First-principles data

KCaBr3 (space group R-3c), temperature: 300 by PET-OMAD, anharmonic (SCPH) (on a structure that the potential relaxed and DFT didn't) => lowest static frequency in the superlattice at 300 K by SCPH in a learned potential -3 cm⁻¹, static frequency of the softest mode that doubles the cell at 300 K by SCPH in a learned potential 4 cm⁻¹, anharmonicity σ at 300 K by SCPH in a learned potential 0.45, vibrational free energy at 300 K by SCPH in a learned potential -80.2 meV per atom
Al₄Ga₂O₉ (space group C2/c), temperature: 300, bands: hse06, carriers: holes, doping: 19 by AMSET (r2SCAN's bands fitted to HSE06's, with spin-orbit coupling) => Seebeck coefficient with 10¹⁹ holes per cm³ at 300 K by AMSET 393 μV/K, peak power factor with holes at 300 K by AMSET 20.8 μW/(cm K²), peak figure of merit with holes at 300 K for an assumed lattice 0.35
CsKAu2 (space group Fm-3m) by r2SCAN => energy of formation -0.30 eV/atom
CdLi₄P₂ (space group Pmm2) by r2SCAN+rVV10 => computed Kane energy of the transition across the least direct gap 2.35 eV, computed height of the onset of absorption above the band gap 0.31 eV
BiSF (space group P4/nmm) by r2SCAN+rVV10 => volume 17.7 Å³/atom
NiCaAs (space group I4₁md) by r2SCAN => share of sunlight that a flat surface absorbs 50 %, plasmonic quality −ε1/ε2 at 633 nm 0.56, reflectance at 633 nm 57 %, transmittance of daylight through a film 10 nm thick 45 %, contrast of the reflectance between polarisations at 633 nm 30 points, mean ε2 of the transitions between bands from 800 to 2500 nm 13.8
AlZnTi₃ (space group Cmmm) by r2SCAN => volume 16.1 Å³/atom
ilmenite-type TiSnO3 (space group R-3) by r2SCAN => electron mass in the lightest direction 1.65 mₑ, electron mass in the heaviest direction 1.99 mₑ, density-of-states mass of the electrons 8.73 mₑ, electrons' distance to the next band at their edge 0.35 eV, electrons' least distance to the next band, among the states near their edge 0.04 eV, hole mass in the lightest direction 0.42 mₑ
PtZrSi (space group Pnma) by r2SCAN => energy of formation -1.24 eV/atom
ScCl (space group R-3m) by r2SCAN+rVV10 => volume 22.9 Å³/atom
SnCaF₆ (space group R-3) by HSE06 => computed band gap 8.15 eV
NbW3 (space group P4/mmm) by r2SCAN => volume 16.4 Å³/atom
Y3Ge2S3 (space group I4/mmm) by r2SCAN+rVV10 => width of the hyperbolic range of photon energy 0.76 eV, chroma C* 11, lightness L* 62, redness a* 11, yellowness b* 3, least plasma energy over polarisations 0.45 eV
Au₂AgCsS₂ (space group C2/m) by full matrix elements in PBEsol, on HSE06's bands => hole mobility from full matrix elements 56 cm²/(V s)
IrNaP₂O₇ (space group P-31c) by r2SCAN => highest vibration at Γ, without the longitudinal shift 1167 cm⁻¹
BeBrCl (space group Cmmm) by r2SCAN+rVV10 => volume 23.2 Å³/atom
cubic TiH₂ by PBEsol => energy of formation -0.59 eV/atom; vs experiment: formation enthalpy -144 kJ/mol (cubic, 298 K)
RbB₂F₇ (space group P-1) by r2SCAN, of the electrons alone, at long wavelengths => birefringence 0.016, refractive index 1.358
NbCuCl₆ (space group R3) by r2SCAN+D4 => energy of formation -1.32 eV/atom
Th₂SrN₂F₄ (space group I4/mmm) by r2SCAN, of the electrons alone => birefringence 0.321, refractive index 1.978
O3-CrKO₂ by r2SCAN+U+rVV10 => density-of-states mass of the electrons 3.35 mₑ, electrons' least distance to the next band, among the states near their edge 0.00 eV, electron mass in the lightest direction 2.02 mₑ, electron mass in the heaviest direction 3.89 mₑ, electrons' distance to the next band at their edge 0.31 eV, density-of-states mass of the holes 6.35 mₑ
TiNbMoB2 (space group Pmc21) by r2SCAN => phonon-limited resistivity at 300 K 10.6 μΩ cm
zircon (ZrSiO₄) by r2SCAN (remark: without LO-TO splitting) => top optical phonon 1011 cm-1; vs experiment: highest zone-centre phonon 1008 cm⁻¹ (zircon, tetragonal, Raman spectroscopy)
Sn₂CeLi₄ (space group R-3m), temperature: 300, doping: 20 by scattering in proportion to the density of states in LDA with spin-orbit coupling => Seebeck coefficient with 10²⁰ electrons per cm³ at 300 K, with scattering in proportion to the density of states 285 μV/K, Seebeck coefficient with 10²⁰ holes per cm³ at 300 K, with scattering in proportion to the density of states 217 μV/K
Nb₂ScCaN₄ (space group P-3m1) by r2SCAN => volume 11.4 Å³/atom
GeWO₄ (space group C2/c) by the Bethe-Salpeter equation (on r2SCAN's bands) => binding energy of the lowest singlet exciton by the Bethe-Salpeter equation 0.533 eV, height of the first bright exciton above the lowest singlet 0.000 meV, total oscillator strength of the first bright exciton 2.28 per nm³, best-polarised oscillator strength of the first bright exciton 6.8 per nm³, height of the lowest singlet exciton above the lowest triplet 120.5 meV
Mo₂SbS₂ (space group P2₁/m) by r2SCAN => density 6.53 g/cm³, energy above competing phases -7 meV/atom, cohesive energy 4.55 eV/atom, states at Fermi level 0.36 per eV per atom
SrBaNCl (space group R3m) by r2SCAN+rVV10 => energy of formation -1.70 eV/atom
Zn2NF (space group Pmc21) by r2SCAN => density 4.99 g/cm³, cohesive energy 3.16 eV/atom
SnCdK₂ (space group Cmcm), temperature: 300, doping: 20 by a constant relaxation time in r2SCAN => Seebeck coefficient with 10²⁰ electrons per cm³ at 300 K from the bands alone -104 μV/K, Seebeck coefficient with 10²⁰ holes per cm³ at 300 K from the bands alone 114 μV/K
ZnI₂O₆ (space group P2₁) by r2SCAN => density 5.15 g/cm³, energy above competing phases -88 meV/atom, cohesive energy 2.96 eV/atom; vs experiment: ZnI2O6 (phase not stated): density 5.063 g/cm³ (278 K)
WLi₃O₃N (space group Pmn2₁) by Boltzmann equation in r2SCAN => share of the lattice thermal conductivity that is tunnelling between modes at 300 K by the Boltzmann equation in r2SCAN 3 %, mean lattice thermal conductivity in r2SCAN at 300 K 12.7 W/(m K), ratio of the best direction's lattice thermal conductivity to the worst's at 300 K by the Boltzmann equation in r2SCAN 1.63, lattice thermal conductivity in its worst direction at 300 K by the Boltzmann equation in r2SCAN 9.98 W/(m K), mean width of the phonons, as a share of their frequency, at 300 K by the Boltzmann equation in r2SCAN 1.5 %